Simulation summary

| crystal | space group | system | functional | result | observed |
|---|---|---|---|---|---|
| CuNbRaS₄ | I4̄ | - | DFT (r2SCAN) | density 4.82 g/cm³; cohesive energy 4.74 eV/atom | - |
| FeKO₂ | I4̄2d | - | hybrid DFT (HSE06) | volume 15.9 Å³ per atom | FeKO2 (Pbca): volume = 15.55 Å³/atom (diffraction) |
| Cu₂GeNiP₄ | Cm | - | r2SCAN+rVV10 | volume 15.9 Å³ per atom | - |
| SnV₃ | Pm3̄n | - | DFT (r2SCAN) | shear modulus 74 GPa; Young's modulus 184 GPa | - |
| BaIr₂O₅ | Imma | - | r2SCANh | formation energy -1.44 eV per atom | - |
| HfTaN3 | Pnma | (100) surface | DFT (r2SCAN) | surface energy 1.77 J/m² | - |
| CoGa₂O₆Pt | R3̄m | - | r2SCAN+U | density 7.11 g/cm³; energy above competing phases 111 meV/atom; states at Fermi level 0.21 per eV per atom | - |
| FeCN₃H₆S₂ | C2/m | - | r2SCAN+rVV10 | calculated band gap 1.48 eV | - |
| CoPd₂Ti | P4/mmm | double counting: fixed, bands: pbesol, kelvin: 600 | PBEsol+DMFT at 600 K with a fixed double counting, paramagnetic | paramagnet's gap by DMFT 0.0 eV; mass enhancement by DMFT 1.82; electronic heat capacity coefficient γ by DMFT, per formula unit 22.0 mJ/(mol K²); paramagnet's largest lasting local moment along one axis by DMFT 0.65 μB; largest instantaneous local moment along one axis by DMFT 1.61 μB | - |
| InSnTe | R-3m | - | r2SCAN+rVV10 | formation energy -0.28 eV per atom | - |
| Cs2(O3)2(O2)Cl2 | Cmmm | - | hybrid DFT (HSE06) | calculated band gap 1.49 eV | - |
| O₄RuZr | P1̄ | - | DFT (r2SCAN) | density 6.43 g/cm³; energy above competing phases 62 meV/atom; cohesive energy 6.30 eV/atom; states at Fermi level 0.22 per eV per atom | - |
| MgZrN2 | R-3m | - | r2SCAN+rVV10 | formation energy -1.66 eV per atom | - |
| Fe₈Si | R3̄ | (54̄1̄3) surface plane | DFT (r2SCAN) | surface energy 2.57 J/m² | - |
| BN | P6₃/mmc | - | hybrid DFT (HSE06) | calculated band gap 5.62 eV | band gap = 5.9 eV (hexagonal) |
| MnN₄PrZn₃ | P2₁/m | - | DFT (r2SCAN) | formation energy -0.47 eV per atom | - |
| AuS | C2/m | non-spin-polarized | r2SCAN+rVV10 | volume 20.9 Å³ per atom | - |
| BaInNiO₄ | R3̄ | - | r2SCAN+U | density 6.74 g/cm³; energy above competing phases 43 meV/atom | - |
| Ba₂Co₅P₄ | C2/m | - | r2SCAN+DMFT at 600 K with a fixed double counting, paramagnetic | paramagnet's gap by DMFT 0.0 eV; mass enhancement by DMFT 1.31; electronic heat capacity coefficient γ by DMFT, per formula unit 17.3 mJ/(mol K²); instantaneous local moment by DMFT 1.36 μB; lasting local moment by DMFT 0.17 μB | - |
| AuGeSe3 | Pbcn | - | r2SCAN+rVV10 | density 5.92 g/cm³; energy above competing phases 62 meV/atom; cohesive energy 3.35 eV/atom | - |
| Al₂Mn₉Ti₉ | P4₂/m | - | DFT-PBEsol | formation energy -0.25 eV per atom | - |
| Na5Co4O9 | C2/m | - | r2SCAN+U | volume 9.6 Å³ per atom | - |
| Se₂SnZn | Pnma | - | r2SCAN+rVV10 | density 5.64 g/cm³; energy above competing phases 49 meV/atom; cohesive energy 3.24 eV/atom | - |
| Mg₂O₃Zn | Immm | - | DFT (r2SCAN) | formation energy -2.50 eV per atom | - |
| B₃I₂N₃ | Cm | - | r2SCAN+rVV10 | formation energy -1.03 eV per atom | - |
| CoF₈Fe₂ | C2/m | - | r2SCAN+U | volume 13.1 Å³ per atom | - |
| O₂Sr | I4/m | (3 1 0) surface plane | DFT (r2SCAN) | surface energy 0.33 J/m² | - |
| NiPd2Sb2 | Ibam | - | a learned potential, on a structure that the potential relaxed and DFT didn't | volume by a learned potential, on a structure that it relaxed and DFT didn't 17.30 Å³ per atom; formation energy by a learned potential, on a structure that it relaxed and DFT didn't -0.452 eV per atom; energy above rivals by a learned potential, on a structure that it relaxed and DFT didn't 12 meV per atom | - |
| WMo3 | Fm-3m | - | r2SCAN+DMFT at 600 K with a fixed double counting, paramagnetic | paramagnet's gap by DMFT 0.0 eV; mass enhancement by DMFT 1.07; largest instantaneous local moment along one axis by DMFT 1.73 μB; paramagnet's largest lasting local moment along one axis by DMFT 0.07 μB | - |
| Ag2Hf2O5 | P-1 | no spin | DFT (r2SCAN) | volume 14.9 Å³ per atom | - |
| Cu₂LiNbS₄ | I4̄ | (1 0 3) surface plane | DFT (r2SCAN) | surface energy 0.38 J/m² | - |
| CaOTeZn | P6₃mc | - | DFT (r2SCAN) | volume 21.4 Å³ per atom | - |